DFT results

* ClCuF (F-43m): DFT-HSE06 largest local spin magnetic moment μ_spin 0.527 Bohr magnetons
* LiNbO3-type manganese metastannate, under 2.5 GPa pressure: DFT-r2SCAN largest local spin magnetic moment μ_spin 4.513 Bohr magnetons
* FGaMnO5Sr2 (Pmmm), [100]–[001] shear strain: +1.5%: DFT-r2SCAN (remark: not the ground state) largest local spin magnetic moment μ_spin 2.444 Bohr magnetons
* magnesium manganese oxide (MgMnO3) (Pm-3m): DFT-r2SCAN largest local spin magnetic moment μ_spin 2.657 Bohr magnetons; vs experiment: MgMnO3 (R-3): ordered moment 2.527 μB (for Mn, 3 K, powder neutron diffraction)
* BrFNi (R3m): rev-vdW-DF2 largest local spin magnetic moment μ_spin 1.466 Bohr magnetons
* cobalt nickel silicide (CoNiSi) (F-43m): DFT-HSE06 largest local spin magnetic moment μ_spin 2.096 Bohr magnetons
* copper scandium aluminum oxide (Cu2ScAl3O8) (R-3m): DFT-PBEsol largest local spin magnetic moment μ_spin 0.611 Bohr magnetons
* mercury indium iron oxide (Hg4InFeO7) (P6_3/mmc): PBE+U largest local spin magnetic moment μ_spin 4.290 Bohr magnetons
* VW2NbS8 (P3m1), +2.25% biaxial strain in the (0001) plane: DFT-PBE largest local spin magnetic moment μ_spin 0.680 Bohr magnetons
* KNaMn2O3 (P212121): PBE+U largest local spin magnetic moment μ_spin 4.510 Bohr magnetons
* Cr2O6Sb (P4_2/mnm): DFT-r2SCAN largest local spin magnetic moment μ_spin 2.570 Bohr magnetons
* cesium mercury nickel fluoride (Cs4HgNi3F12) (R-3m): PBEsol+U largest local spin magnetic moment μ_spin 1.814 Bohr magnetons